DFT results

1. GaN: r²SCAN volume 11 Å³ per atom; vs lab value: volume = 11.52 Å³/atom (diffraction)
2. c-BN, at 4 GPa: PW91 calculated band gap 4.5 eV; vs lab value: BN (cubic, F-43m) at ambient pressure: band gap = 6.4 eV
3. rocksalt LaTe, -4.5% biaxial strain in the (111) plane: r²SCAN resistivity from phonons at 300 K (in the basal plane) 23.39 μΩ cm, resistivity from phonons at 300 K (along c) 23.56 μΩ cm, electron-phonon coupling constant λ 0.377, electrons' mean free path at 300 K 6.585 nm; vs lab value: unstrained LaTe (NaCl type, Fm-3m): resistivity = 50 μΩ cm
4. zincblende SiC, +2.4% uniaxial strain along [110]: GGA-PBE hole mass (harmonic mean over directions) 0.493 m_e, energy relative to the unstrained cell 8.258 meV/atom, uniaxial stress, positive in tension 10.36 GPa; vs lab value: unstrained SiC (3C, F-43m): hole mass = 0.45 m_e
5. rocksalt ScAs (Fm-3m, no. 225), -1% biaxial strain in the (001) plane: r²SCAN density of states within about 0.2 eV of the Fermi level 0.109 states/eV per atom, Drude plasma energy (mean over directions) 2.650 eV, Drude plasma energy (in the basal plane) 2.666 eV, Drude plasma energy (along c) 2.618 eV, resistivity times mean free path, ρλ (mean over directions) 51.71 10⁻¹⁶ Ω m², resistivity times mean free path, ρλ (in the basal plane) 51.27 10⁻¹⁶ Ω m²
6. Cu3TaTe4 (P-43m): GGA-PBEsol calculated smallest direct gap 1.549 eV
7. GaAs: PET-OMAD-S+D3(BJ) (machine-learned potential) volume 22 Å³ per atom; vs lab value: volume = 22.59 Å³/atom (diffraction)
8. Ti<sub>3</sub>Mo<sub>3</sub>Al<sub>2</sub> (R32, no. 155): PET-OMat-S (machine-learned potential) shear modulus (Hill average) 61.74 GPa, Young's modulus (Hill average) 162.8 GPa, elastic constant C11 229.4 GPa, elastic constant C12 106.3 GPa, elastic constant C13 113.6 GPa, elastic constant C33 217.9 GPa
9. zinc-blende BP (F-43m): GGA-PBE longitudinal speed of sound in a polycrystal 11.32 km/s, transverse speed of sound in a polycrystal 7.419 km/s, elastic Debye temperature 1065 K; vs lab value: Debye temperature = 985 K
10. Pd: GGA-PBEsol volume 15 Å³ per atom; vs lab value: volume = 14.71 Å³/atom (diffraction)
11. B2 CoAl (Pm-3m, no. 221): GGA-PBEsol (remark: without LO-TO splitting) highest zone-center phonon 343 cm⁻¹
12. Ga<sub>2</sub>AlN<sub>3</sub> (I-4m2, no. 119): GGA-PBEsol (remark: without LO-TO splitting) highest zone-center phonon 733 cm⁻¹
13. AlCu (Pmmn, no. 59): WC density of states within about 0.2 eV of the Fermi level 0.246 states/eV per atom, mean Fermi velocity 8.259 10⁵ m/s
14. W<sub>3</sub>Re (P4<sub>2</sub>/mmc, no. 131): r²SCAN (remark: without LO-TO splitting) highest zone-center phonon 239 cm⁻¹
15. oldhamite (CaS): HSE06@PBE calculated band gap 3.5 eV; vs lab value: band gap = 4.41 eV
16. rocksalt ScSb (Fm-3m, no. 225), +1% biaxial strain in the (110) plane, other dimensions held: GGA-PBEsol density of states within about 0.2 eV of the Fermi level 0.184 states/eV per atom, mean Fermi velocity 6.764 10⁵ m/s, Drude plasma energy (mean over directions) 2.935 eV, resistivity times mean free path, ρλ (mean over directions) 39.49 10⁻¹⁶ Ω m², energy relative to the unstrained cell 2.501 meV/atom, mean in-plane stress, positive in tension 1.608 GPa